Computed values

Q: What does mBJ give for double perovskite Sr₂NiWO₆ in I4/m?
A: The maximum atom-resolved spin moment is 1.800 μB.
Experiment gives it an ordered moment of 1.9 μB (tetragonal B-site ordered double perovskite, for Ni, 1.5 K, neutron powder diffraction).

Q: What does PBE give for Lu3Sc5Se in P-62m?
A: The E_form is -0.35 eV atom⁻¹.

Q: What does PBE give for orthorhombic ScZrCoGe₄ in Cmcm?
A: The maximum atom-resolved spin moment is 0.000 μB.

Task: estimate the MACE-MPA-0 (machine-learned potential) result for monoclinic AsPO₅ in Cc.
Answer: G_H 16.83 GPa and E_Hill 42.84 GPa

Task: estimate the PBEsol result for cubic Cs₃HoBr₆ in Fm3̄m (pressurized to 1.5 GPa) (remark: doubtful).
Answer: average electron effective mass 7.21 m_e

Q: What does EAM (force field) give for hcp Ag in P6₃/mmc (hexagonal close-packed starting structure)?
A: The K_0 is 105 GPa.
Measurements on Ag (fcc, Fm-3m) find a bulk modulus of 100.7 GPa.

Task: estimate the r2SCAN result for trigonal Sc₃C₂F in P3̄m1 (P3̄m1 configuration, 33% heteroatomic pairs).
Answer: volume per atom 13.2 Å³ per atom

Task: estimate the PBEsol result for cubic Mn₃GaN in Pm3̄m ((001) biaxial strain, ε = +1.5%).
Answer: electronic density of states near the Fermi level (within about 0.2 eV) 0.749 states/eV per atom, spin polarisation near the Fermi level -29.27 % and maximum atom-resolved spin moment 1.020 μB
When unstrained Mn3GaN (cubic, Pm-3m) is measured, the ordered moment is 2.34 μB (for Mn, 4.2 K).

Task: estimate the PBE0@PBE result for rhombohedral ordered Ge₀.₇₅Si₀.₂₅ in R3m ((0001) biaxial strain, ε = -0.75%).
Answer: computed lowest direct bandgap 1.724 eV

Q: What does LDA give for cubic PbTiO₃?
A: The computed lowest direct bandgap is 1.615 eV.

Q: What does RPBE give for orthorhombic CuCo₃ in Cmmm?
A: The net magnetization is 1.29 μB per atom.

Q: What does r2SCAN give for a 2D form of ordered Zn₀.₇₅Cd₀.₂₅Br₂?
A: The conduction band minimum below the vacuum level is 3.35 eV.

Q: What does SevenNet-0 (machine-learned potential) give for In3Ag5O4 in C2/m?
A: The K_0 is 46 GPa.

Q: What does r2SCAN give for a 2D form of MoSeTe (in-plane ε_xx = ε_yy = +2.4%) (remark: doubtful)?
A: The VBM depth below vacuum is 5.65 eV.

Q: What does PBEsol give for Heusler MnRh₂Ge in Fm3̄m?
A: The E_form is -0.39 eV atom⁻¹.

Task: estimate the PBE result for tetragonal ordered CdSe₀.₄Te₀.₆ in I4̄m2.
Answer: average electron effective mass 0.05 m_e